Simulation summary

r²SCAN run on SnCu₂Te₃ (Imm2), under biaxial strain of +2% in the (010) plane finished: maximum first-shell Cu–neighbour separation r_max = 2.606 Å, relative change in the (010) interplanar spacing = -1.340 %
PBEsol run on SnInTi₆ (Pm-3) finished: Poisson's ratio from the Hill-averaged bulk and shear moduli = 0.327, polycrystalline longitudinal sound velocity = 5.438 km s⁻¹, polycrystalline shear wave velocity = 2.760 km s⁻¹, elastic-constant Debye temperature TD = 355.7 K
HSE06 run on GaAl₄Pt (P4/mmm) finished: K0 = 102 GPa
HSEsol run on Zn₂Co₂Ge (P-3m1) (remark: without LO-TO splitting) finished: maximum zone-center phonon frequency (no LO-TO splitting) = 302 cm-1
PBEsol run on ZnRh₂Nb (I4/mmm) finished: K0 = 232 GPa
r²SCAN run on AlTiSe (P4/nmm), at the lattice parameters of ZrAlSe finished: lowest Γ-point phonon frequency excluding acoustic modes (imaginary reported as negative) = 72.02 cm-1
HSE06 run on ordered Ge₀.₂₅Si₀.₇₅ (P-4m2), [100], [001] shear strain component = +3% finished: calculated smallest direct gap = 1.125 eV
PBEsol run on Zn2Cd3S2Te3 (Imm2) finished: average volume per atom = 27.6 A^3/atom
PBEsol run on Hg₃Zn₃Se₂S₄ (Cm) finished: electron effective mass = 0.05 mₑ
MS-PBEl run on C54 TiGe₂, under biaxial strain of -0.5% in the (001) plane finished: average volume per atom = 15.7 A^3/atom; vs measured: unstrained TiGe2 (Fddd): volume 15.97 Å³/atom (diffraction)
PBEsol run on InPd₃Pt₄ (I4/mmm) finished: elastic constant C33 = 281.4 GPa, elastic constant C44 = 76.69 GPa, Poisson's ratio from the Hill-averaged bulk and shear moduli = 0.378, polycrystalline longitudinal sound velocity = 4.321 km s⁻¹, polycrystalline shear wave velocity = 1.913 km s⁻¹, elastic-constant Debye temperature TD = 259.1 K
HSE06 run on Ti₂Se (P6₃/mmc) (remark: without LO-TO splitting) finished: maximum zone-center phonon frequency (no LO-TO splitting) = 348 cm-1